DFT results

LDA run on MgCd2S3 (space group No. 156), +3.6% (0001) biaxial strain, out-of-plane dimension fixed finished: calculated direct gap Eg,dir = 1.181 eV
PBE run on Zr3Si3N8 (space group P-6), on the lattice of Ge3Si3N8 finished: calculated direct gap Eg,dir = 1.206 eV
HSE06@PBE run on ordered Ta0.75Nb0.25NO (space group No. 8) finished: calculated direct gap Eg,dir = 3.630 eV
HSE06@PBE run on PbAg2P2O7 (space group No. 2) finished: calculated direct gap Eg,dir = 3.789 eV
PBE+D3(BJ) run on Re3S4Cl (space group No. 2), +3% (001) biaxial strain, out-of-plane dimension fixed finished: calculated direct gap Eg,dir = 1.329 eV
revTPSS run on ordered Ca0.5Sr0.5SnO3 (space group No. 123) finished: calculated direct gap Eg,dir = 2.701 eV
PBE run on ZrHf2GeO8 (space group No. 25) finished: calculated direct gap Eg,dir = 0.952 eV
HSE06@PBE run on Sn3GeSi2N8 (space group Pm) finished: calculated direct gap Eg,dir = 2.468 eV
r2SCAN run on Al3P2As (space group No. 8) finished: calculated direct gap Eg,dir = 2.358 eV
r²SCAN+rVV10 run on 2H-WSSe, shear strain of +3% between the [1-100] and [11-20] directions finished: calculated direct gap Eg,dir = 1.773 eV [experiment: WSSe (alloy, P63/mmc): optical gap 1.77 eV (1 layer, micro-photoluminescence peak)]
LAK run on BaMn2As2 (space group I4/mmm) finished: calculated direct gap Eg,dir = 0.587 eV
HSE06 run on corundum-type Rh2O3, ε_biax = +3% in the (0001) plane finished: calculated direct gap Eg,dir = 2.463 eV [experiment: unstrained Rh2O3 (III, Pbca): band gap 1.2 eV]
r²SCAN+rVV10 run on SnPtS2Se2 (space group No. 156) finished: calculated direct gap Eg,dir = 1.260 eV
HSE06 run on Ga2CdS4 (space group No. 227) finished: calculated direct gap Eg,dir = 2.788 eV [experiment: Ga2CdS4 (thiogallate, I-4): smallest direct gap 3.25 eV (300 K, forbidden transition, optical)]
GW (G0W0@PBEsol) run on cubic HfSrO3 (space group No. 221) finished: calculated direct gap Eg,dir = 5.831 eV [experiment: HfSrO3 (Pnma): band gap 6.1 eV (film, spectroscopic ellipsometry)]
PBE run on ordered Ga0.75Al0.25P0.75Sb0.25 (space group No. 25) finished: calculated direct gap Eg,dir = 0.690 eV
PBE run on calcite LuBO3 (space group R-3c), on the lattice of InBO3 finished: calculated direct gap Eg,dir = 5.508 eV
GW (G0W0@LDA) run on rhombohedral BaTiO3 (space group R3m), +1% uniaxial strain along [0001] finished: calculated direct gap Eg,dir = 4.899 eV [experiment: unstrained BaTiO3 (P4mm): smallest direct gap 3.05 eV (298 K, optical absorption)]
PBEsol0 run on CsPbBr2Cl (space group P4/mmm), -1.6% biaxial strain in the (100) plane finished: calculated direct gap Eg,dir = 2.983 eV [experiment: unstrained CsPbBr2Cl (alloy, Pnma): band gap 2.59 eV]
TASK run on Li2ClBr (space group R-3m), +2.25% shear strain between [1-100] and [0001] finished: calculated direct gap Eg,dir = 8.034 eV
r²SCAN+rVV10 run on W2SeTe3 (space group P3m1) finished: calculated direct gap Eg,dir = 0.945 eV
r²SCAN+D4 run on In4Se3S (space group P3m1) finished: calculated direct gap Eg,dir = 0.916 eV
WC run on NbLi2AsO6 (space group No. 146) finished: calculated direct gap Eg,dir = 2.992 eV
HSE06 run on ordered Ti0.25Zr0.75O2 (space group No. 139), lattice parameters set to HfZr3O8 values finished: calculated direct gap Eg,dir = 3.189 eV
PBE run on CdZnS2 (space group R-3m) (remark: doubtful: the gap is so narrow that the bands may be crossed or inverted) finished: calculated direct gap Eg,dir = 0.136 eV
PBE run on ScGaO3 (space group No. 155) finished: calculated direct gap Eg,dir = 3.983 eV
PBEsol run on SnC (space group No. 186) finished: calculated direct gap Eg,dir = 0.889 eV
GW (G0W0@PBEsol) run on ordered AlP0.5As0.5 (space group No. 115), +1% [110] uniaxial strain finished: calculated direct gap Eg,dir = 2.008 eV
HSE06@PBE run on alpha-PbO2-type SnO2 (space group No. 60) finished: calculated direct gap Eg,dir = 3.033 eV [experiment: SnO2 (Pbcn): band gap 3.74 eV (film, optical transmission)]
HSE06@PBE run on M'-LuTaO4 (space group P2/c), -1% uniaxial strain along [010] finished: calculated direct gap Eg,dir = 6.295 eV
HSE06@PBE run on B2NP (space group No. 25), at a pressure of 1.5 GPa finished: calculated direct gap Eg,dir = 2.181 eV
HSE06@PBE run on Zn3S2Se (space group No. 119), ε_biax = -1.5% in the (001) plane finished: calculated direct gap Eg,dir = 2.857 eV